Computed values

| Formula | Space group | Case | observed | Functional | Remark | Result |
|---|---|---|---|---|---|---|
| SrPbTi2O6 | P4mm | - | - | DFT-PBE | - | volume per atom 12.9 A^3/atom |
| NaScZr$_2$O$_6$ | Amm2 | - | - | DFT-PBE | - | volume per atom 14.3 A^3/atom |
| CsTeSeO6 | Imma | - | - | rev-vdW-DF2 | - | calculated E$_g$ 0.00 eV |
| Sr$_2$HfMnO$_6$ | P4/mmm | P = 5 GPa | - | DFT-PBEsol | not the ground state | volume strain ε$_V$ -2.650 % |
| ordered Cd$_{0.5}$Hg$_{0.5}$Se$_{0.5}$Te$_{0.5}$ | Pmm2 | strained +3.6% in shear between [001] and [010] | - | revTPSS | - | elastic strain energy 2.252 meV atom⁻¹; shearing stress 0.625 GPa |
| SiO$_2$ | Cmcm | (100) biaxial strain, ε = +0.5% | unstrained SiO2 (P42/mnm): optical gap 8.75 eV (single crystal, 290 K, optical absorption threshold) | HSE06@PBE | - | calculated minimum direct band gap 7.236 eV |
| Sc3Ga2AlN6 | Cm | - | - | SevenNet-l3i5+D3(BJ) (machine-learned potential) | - | lowest zone-centre optic mode frequency (negative when imaginary) 71.33 cm⁻¹ |
| Cs$_4$ZnCl$_6$ | Im-3m | uniaxial strain ε = +1.5% along [001] | - | PET-OMat-S (machine-learned potential) | - | volume per atom 43.7 A^3/atom |